Within HSE06, Fe$_{2}$MnSi (space group No. 225) ((001) biaxial strain, ε = -1.5%) is found to have a net magnetization of 1.87 μB per atom. Experiment gives unstrained Fe2MnSi (Fm-3m) a saturation moment per atom of 0.525 μB (magnetization).
Within PBEsol, ZnPt4Ni2Pd2 (space group Imm2) (on the lattice of MgPt4Ni2Pd2) is found to have a net magnetization of 0.15 μB per atom.
Pd$_{8}$Mn (space group No. 139) ((110) biaxial strain, ε = -1.5%) was studied in LDA, where its net magnetization equals 0.56 μB per atom.
Fe6CoSi7 (space group P4/mmm) was studied in MS-PBEl, where its net magnetization equals 0.07 μB per atom.
NbMn2Ga (space group Fm-3m) (spins alternating (001) planes) was studied in PBEsol, where its net magnetization equals 0.00 μB per atom.
Within r2SCAN, Sn$_{2}$Au$_{3}$Co$_{3}$ (space group No. 6) (uniaxial strain ε = -1% along [010]) is found to have a net magnetization of 0.00 μB per atom.
AlCoRhMn (space group No. 216) was studied in HSE12s, where its net magnetization equals 1.54 μB per atom.
Within LDA, ordered VSe$_{1.5}$Te$_{0.5}$ (space group No. 160) (lattice parameters set to Mo$_{2}$Se$_{3}$Te values) is found to have a net magnetization of 0.29 μB per atom.
Fe$_{2}$RuPb$_{3}$O$_{9}$ (space group No. 123) was studied in PBEsol+SOC, where its net magnetization equals 0.47 μB per atom.
RhCrAs (space group No. 189) (collinear up-up-down state) was studied in PBEsol, where its net magnetization equals 0.37 μB per atom.
RhSeSO8 (space group Cm) was studied in HLE16, where its net magnetization equals 0.09 μB per atom.
Within PBEsol, DyCoAl2 (space group Cmcm) is found to have a net magnetization of 1.23 μB per atom.
Within r2SCAN, CoMn$_{3}$Hf$_{2}$ (space group No. 166) is found to have a net magnetization of 1.07 μB per atom.
Within PBEsol, Zr2FeIr (space group P4/mmm) (spins 120° spiral) is found to have a net magnetization of 0.00 μB per atom.
SrCu3Si4O12 (space group Im-3) was studied in vdW-DF2, where its net magnetization equals 0.15 μB per atom.
NiPtCo$_{4}$Fe$_{4}$ (space group No. 38) (at a pressure of 10 GPa) was studied in r2SCAN, where its net magnetization equals 1.90 μB per atom.